Simulation summary

* FeCo2Ni4 (R3m), (11-20) surface, 3.7 Å film: PBEsol calculated band gap 0.00 eV
* V3Ti5C2N2 (Cm, No. 8), (010) surface, slab thickness = 3.4 Å: SOGGA calculated band gap 0.00 eV
* Al4Mo (Cm, No. 8): WC calculated band gap 0.00 eV
* Ru3CuAl2 (P-3m1), (10-10) surface, 10.9 Å film: PBEsol calculated band gap 0.00 eV
* MgCaP (I4/mmm, No. 139), (100) surface, slab thickness = 8.2 Å: LDA calculated band gap 0.00 eV
* Al2CuNi3Hf2 (P3m1, No. 156), (11-20) surface, slab thickness = 6.1 Å: HSE06 calculated band gap 0.00 eV
* ordered GaTe0.5Se0.5 (P3m1, No. 156), atomically thin sheet, 3L: PBE0@PBE calculated band gap 1.90 eV; vs lab value: GaTe0.5Se0.5 (alloy, monoclinic, C2/m): band gap 1.8 eV (nanostructure, photoluminescence)
* Zn3Sr (R-3m, No. 166), (11-20) surface, slab thickness = 8.6 Å: HSE06 calculated band gap 0.00 eV
* tetragonal NbYO4 (I41/a, No. 88), (001) surface, slab thickness = 13.6 Å: HSE06 calculated band gap 5.40 eV; vs lab value: bulk NbYO4 (C2/c): band gap 4.1 eV (powder, absorption edge and luminescence excitation)
* ZrTi2S3Se3 (R3, No. 146): HSE06+D3 calculated band gap 0.58 eV
* Co2Fe (C2/m, No. 12), (110) surface, slab thickness = 3.4 Å: HSE06 calculated band gap 0.00 eV
* AlTa (I41/amd, No. 141), (101) surface, slab thickness = 10.7 Å: HSE03 calculated band gap 0.00 eV; vs lab value: bulk AlTa (phase not stated): band gap 0 eV (metallic, no gap)
* Rh3Ta, film with its surfaces parallel to the (111) planes, t ≈ 11 Å, outermost Rh atoms replaced with Pd: r2SCAN calculated band gap 0.00 eV
* Hg3Pd4 (Immm, No. 71): LDA calculated band gap 0.00 eV
* Pt3S2Se2Te2 (Cm), (010) surface, 5.8 Å film: SG4 calculated band gap 0.00 eV
* PtPd2Au (R-3m), (11-20) surface, 11.1 Å film: r2SCAN calculated band gap 0.00 eV
* ZrY2C3 (C2/m, No. 12): PBEsol calculated band gap 0.00 eV
* Sn2NbHfS8 (Pm, No. 6), atomically thin sheet, 1 layer thick: rVV10 calculated band gap 0.00 eV
* ThTlAuS3 (Cmcm): PBE0 calculated band gap 2.94 eV
* ScTe4 (P4/mcc, No. 124), (101) surface, slab thickness = 9.7 Å: HSE06 calculated band gap 0.66 eV
* Mo3Ti (Cmmm, No. 65), (010) surface, slab thickness = 9.0 Å: HSEsol calculated band gap 0.00 eV
* Hf4C3 (R-3m), (11-20) surface, 4.9 Å film: HSE06 calculated band gap 0.00 eV
* ordered Al1.5In0.5O3 (C2/m, No. 12): HSE06 calculated band gap 3.02 eV
* Si2CGe (Fmm2, No. 42), (110) surface, slab thickness = 13.0 Å: BEEF-vdW calculated band gap 0.31 eV
* Zr6C2N (P42/mnm), (110) surface, 7.7 Å film: HSE06 calculated band gap 0.00 eV
* scheelite LuPO4: HSE06 calculated band gap 7.83 eV; vs lab value: LuPO4 (I41/amd): band gap 8.27 eV (approximate)
* VTlCs2Se4 (I-42m, No. 121), (100) surface, slab thickness = 8.4 Å: HSE06 calculated band gap 2.48 eV
* Cu2Lu2O5 (C2/m, No. 12): r2SCAN calculated band gap 0.00 eV
* AuSrP (I-4m2, No. 119), (100) surface, slab thickness = 4.3 Å: HSE06 calculated band gap 0.00 eV
* Fe5VS8 (Pm, No. 6): PBEsol calculated band gap 0.00 eV
* Ca2Rh6B (Fm-3m): LDA calculated band gap 0.00 eV
* ordered MgSe0.5Te0.5 (P4/mmm, No. 123), (110) surface, slab thickness = 17.1 Å: HSE06 calculated band gap 1.73 eV